r2SCANh run on Cd2SnO4 (space group Pbam) finished: volume per atom = 12.6 Å3/atom; vs experiment: volume 12.51 Å³/atom (diffraction)
revTPSS run on rock-salt ThC (space group Fm-3m) finished: enthalpy of formation = -0.38 eV per atom; vs experiment: formation enthalpy -0.6504 eV/atom (cubic, 298 K)
vdW-DF-cx run on rocksalt MgS (space group Fm-3m) finished: volume per atom = 17.6 Å3/atom; vs experiment: volume 17.61 Å³/atom (diffraction)
BEEF-vdW run on Ni3V2O8 (space group Cmce) finished: enthalpy of formation = -1.63 eV per atom
rVV10 run on N4Th3 (space group R-3m) finished: enthalpy of formation = -1.71 eV per atom; vs experiment: formation enthalpy -1315 kJ/mol (298 K)
MS2 run on Sn2Ta2O7 (space group Fd-3m) finished: enthalpy of formation = -2.24 eV per atom
BLYP run on CeCu2Si2 (space group I4/mmm) finished: enthalpy of formation = -0.46 eV per atom
HSE06+D3 run on TlSe-type InSe2Tl finished: computed band gap = 0.93 eV; vs experiment: band gap 1.12 eV (thermal gap from electrical transport)